| Crystal | Symmetry | Case | measured | Method | Remark | Result |
|---|---|---|---|---|---|---|
| Mo3In | P4/mmm | - | - | HSE12s | - | cell volume per atom 17 Å³/atom |
| HfSn3O8 | P-4m2 | - | - | rMS-RPBEl | - | computed bandgap energy 2.4 eV |
| lithium arsenide | Fm-3m, cubic | - | - | TM | - | computed bandgap energy 1.3 eV |
| HfZr3O8 | Pmm2, orthorhombic | - | - | LDA | - | computed minimum vertical band gap 4.306 eV |
| strontium hexafluorotitanate | R-3m, rhombohedral | - | - | r2SCAN | - | electron effective mass m* 5.05 mₑ |
| LaAg3Si | I4mm, tetragonal | - | - | HSE06 | - | computed bandgap energy 0.0 eV |
| ZrTiGe | P-62m, hexagonal | - | - | PBEsol | - | cell volume per atom 18 Å³/atom |
| Cs2NaIrCl6 | Fm-3m, cubic | - | - | r2SCAN | - | cell volume per atom 27 Å³/atom |
| Ga2Sc2AlN5 | R3m, rhombohedral | external pressure of 6 GPa | - | r2SCAN | - | static dielectric constant κ 39 |
| LaHTeS | Pm | - | - | r2SCAN | - | reciprocal of the direction-averaged inverse hole effective mass 0.659 mₑ; Voigt–Reuss–Hill shear modulus 12.46 GPa; Young's modulus E in the Hill approximation 32.92 GPa; maximum zone-centre vibrational frequency of the computational cell 2616 cm⁻¹; Voigt-Reuss-Hill Poisson ratio ν_VRH 0.321; aggregate compressional wave velocity V_P 3.178 km/s |
| Na2MnSnS4 | I-4, tetragonal | - | NaSn0.5Mn0.5S2 (alloy, trigonal, R-3m): band gap 0.7 eV | PBEsol+DMFT | - | computed bandgap energy 2.0 eV |
| Ba2Lu2Ag2SeS5 | Cm, monoclinic | - | - | HSE06 | - | computed minimum vertical band gap 2.022 eV |
| Rb2SCl4IBr | I4mm | - | - | SOGGA | - | electron effective mass m* 0.41 mₑ |
| TiIr2Al | I4/mmm | - | - | HSE06 | without LO-TO splitting | maximum zone-center phonon frequency (no LO-TO splitting) 350 cm⁻¹ |
| RbLiBr2 | Immm, orthorhombic | uniaxial strain ε = -0.75% along [100] | unstrained RbLiBr2 (Cmcm): volume 31.56 Å³/atom (diffraction) | r2SCAN | - | cell volume per atom 31 Å³/atom |
| monoclinic gallium oxide | - | - | volume 10.44 Å³/atom (273 K, diffraction) | vdW-DF-cx | - | cell volume per atom 11 Å³/atom |